compound, symmetry, system, method, remark, result, measured
rhombohedral NaPbF3, R3c, -, r2SCAN, -, barrier height ΔE for switching the polarization from +P to −P 56.7 meV per atom, -
tetragonal BeP2O6, P4_32_12, -, r2SCAN+rVV10, -, V/N 11.5 A^3/atom, BeP2O6 (P21/c): volume = 11.51 Å³/atom (diffraction)
ZrOTe, P4/nmm, -, r2SCAN, -, theoretical Kane energy E_P of the lowest direct interband transition 0.00 eV; theoretical blueshift of the optical absorption onset from the electronic band gap 0.49 eV, -
tetragonal Sr2YTaO6, I4/m, -, HSE06, -, theoretical smallest direct gap 5.52 eV; crystallographic density D_x 6.38 g/cc; energy relative to competing phases 16 meV per atom, "Sr2YTaO6 (P21/c): optical gap = 4.7 eV (at room temperature, from the onset of optical absorption)"
tetragonal Ca(SCN)2, P-42_1m, -, r2SCAN, -, crystallographic density D_x 2.04 g/cc; energy relative to competing phases 278 meV per atom; cohesive energy E_c 5.12 eV per atom, -
monoclinic LaCF, C2/m, -, "PBEsol, harmonic", -, "minimum PBEsol ω_opt at Γ (< 0 if imaginary) 86 cm^-1; highest Γ-point phonon frequency without LO-TO splitting (PBEsol) 1463 cm^-1; lowest cell-doubling zone-boundary phonon frequency from PBEsol (imaginary frequencies given as negative) 49 cm^-1; largest imaginary phonon frequency from PBEsol (shown as negative, 0 if none) 0 cm^-1; upper edge of the PBEsol phonon spectrum 1463 cm^-1; centroid of the PBEsol phonon density of states 299 cm^-1", -
BiSbBr2F4, P1, -, r2SCAN+rVV10, -, crystallographic density D_x 6.16 g/cc; cohesive energy E_c 3.41 eV per atom, -
tetragonal YbHCl, P4/nmm, -, r2SCAN, -, crystallographic density D_x 7.17 g/cc; energy relative to competing phases -28 meV per atom; cohesive energy E_c 3.58 eV per atom, "density = 6.875 g/cm³ (PbFCl type (matlockite), single crystal, X-ray density, single-crystal X-ray diffraction)"
RbCl3, P63/mmc, -, HSE06, -, theoretical E_gap 3.01 eV, -
rutile TiO2, P4_2/mnm, "gap: HSE06, wavelength: 589, thickness: 500", r2SCAN+rVV10, -, theoretical Kane energy E_P of the lowest direct interband transition 0.00 eV, -
trigonal Na2SrS2, P-3m1, -, r2SCAN+rVV10, -, crystallographic density D_x 2.70 g/cc; energy relative to competing phases 20 meV per atom; cohesive energy E_c 3.81 eV per atom, -
ScGa3Al2, P-3m1, -, r2SCAN, -, solar absorptance of a flat surface 23 %; plasmonic FOM (−Re ε/Im ε) at 633 nm 0.60; reflectance at 633 nm 75 %; visible light transmittance of a film 10 nm thick 10 %; reflectance contrast between polarisations at 633 nm 0 points; middle principal plasma frequency normalised by the highest 1, -
rhombohedral Cs2BiReO6, R3, -, "HSE06, on the structure from r2SCAN", -, ion-clamped dielectric constant from the HSE06 hybrid functional 3.21, -
matlockite-type SrIF, -, -, rev-vdW-DF2, -, crystallographic density D_x 4.87 g/cc; energy relative to competing phases -52 meV per atom, -
hexagonal Mg2InB2, P6_3/mmc, -, r2SCAN, -, V/N 14.4 A^3/atom, -
tetragonal TlCu2S2, I4/mmm, -, r2SCAN, -, current spin polarization P (majority minus minority) 0.0 %, -
AgHg2Te2I, Cm, -, r2SCAN, -, net magnetization 0.00 μB per atom, -
tetragonal LiMoAlSi, P4/nmm, -, "the learned potential PET-MAD, at its own relaxed structure and not DFT's", -, volume after relaxation with a machine learning potential 14.70 A^3/atom; MLFF-predicted E_form after MLFF relaxation -0.222 eV per atom; MLIP energy above competing phases (MLIP-relaxed structures) 145 meV per atom, -
tetragonal NbFeRu2, P4/mmm, -, r2SCAN, -, current spin polarization P (majority minus minority) 0.0 %; smallest unscreened plasma frequency for any polarisation direction 2.84 eV; largest plasma energy ħω_p along any direction 4.33 eV; resistivity scaling figure of merit ρ_0 × λ 17.1 10⁻¹⁶ Ω m²; ρλ along the best axis 13.4 10⁻¹⁶ Ω m²; resistivity–mean free path product along the least favorable axis 38.2 10⁻¹⁶ Ω m², -
orthorhombic Ra2ZrSe4, Pbam, -, r2SCAN+rVV10, -, crystallographic density D_x 6.25 g/cc; energy relative to competing phases 94 meV per atom; cohesive energy E_c 4.81 eV per atom, -
Sr2Ge2SeS3, P21, -, r2SCAN, -, net magnetization 0.00 μB per atom, -
monoclinic BeAs, P2_1/m, temperature: 300, "Boltzmann equation in PET-MAD, on a structure that the potential relaxed and DFT didn't", -, "mean lattice thermal conductivity κ_L at 300 K (BTE, machine learning potential) 27.98 W m⁻¹ K⁻¹; phonon thermal conductivity in the direction of highest conductivity at 300 K from Boltzmann transport calculations with an ML potential 52.52 W m⁻¹ K⁻¹; Boltzmann-transport lattice thermal conductivity κ_l along the poorest-conducting direction at 300 K from a machine-learned force field 11.95 W m⁻¹ K⁻¹; lattice thermal conductivity anisotropy ratio κ_max/κ_min at 300 K (BTE, machine-learned potential) 4.39; direction-averaged LTC in the isotopically pure limit at 300 K (MLP-based phonon BTE) 27.98 W m⁻¹ K⁻¹; mean relative phonon linewidth at 300 K (BTE, machine-learning potential) 0.8 %", -
cubic PbHfO3, Pm-3m, -, HSE06, -, net magnetization 0.00 μB per atom, -
orthorhombic Zr2I3Br, Pmn2_1, -, r2SCAN+rVV10, -, ΔH_f -1.15 eV per atom, -
hexagonal LiCuAl, P-62m, -, "PBEsol, quasi-harmonic to first order", -, direction-averaged linear CTE at 300 K from PBEsol 19.8 10⁻⁶/K; PBEsol Grüneisen parameter γ at 300 K 1.64, -
cubic Li3NbS4, P-43m, -, r2SCAN+D3, -, V/N 26.5 A^3/atom, -
YGaO, P4/nmm, -, r2SCAN+rVV10, -, ΔH_f -2.31 eV per atom, -
trigonal Ti3H7, P-3m1, -, r2SCAN, -, net magnetization 0.00 μB per atom, -
Rb2SrSb2O7, I4/mmm, -, r2SCAN, -, crystallographic density D_x 5.71 g/cc; energy relative to competing phases 9 meV per atom; cohesive energy E_c 4.34 eV per atom, -
trigonal NaBiZn2Te4, P-3m1, -, "r2SCAN, of the electrons alone, at long wavelengths", -, linear birefringence 0.585; index of refraction (n) 3.174, -
tetragonal CsIn4SbAs, I-4m2, NSP calculation, r2SCAN, -, crystallographic density D_x 5.19 g/cc; DOS at the Fermi level 0.352 per eV per atom, -
tetragonal KLaO2, P4/nmm, -, r2SCAN+rVV10, without LO-TO splitting, highest Γ-point phonon frequency 601 cm^-1, -